Computed values

Crystal & Symmetry & Case & Theory & Remark & Volume [Å3/atom] & lab value \\
\hline
Rh4Ti2SiGe & No. 65 & - & PBEsol & doubtful: it relaxed to a cell whose proportions differ from the given one's by over 8% & 13.6 & - \\
GaIn3N2As2 & No. 38 & - & HSE06 & - & 20.0 & - \\
CdCu2GeS2Se2 & No. 42 & under biaxial strain of -1.2% in the (001) plane & LDA & - & 20.3 & - \\
Ni2B & No. 12 & - & SevenNet-0 (machine-learned potential) & - & 8.9 & Ni2B (I4/mcm): volume = 8.82 Å³/atom (diffraction) \\